Simulation summary

ordered Sn0.75Si0.25S2 [Pmmm]; DFT (PBEsol) (remark: doubtful: it includes the strain energy of another functional's geometry); formation energy: -0.3 eV per atom
beta-GaAlO3, +1.5% biaxial strain parallel to (001), zero out-of-plane strain; PBEsol+D3(BJ); theoretical band gap: 3.0 eV; vs observed: GaAlO3 (alloy, R-3c): band gap 6.45 eV (film, XPS energy-loss onset)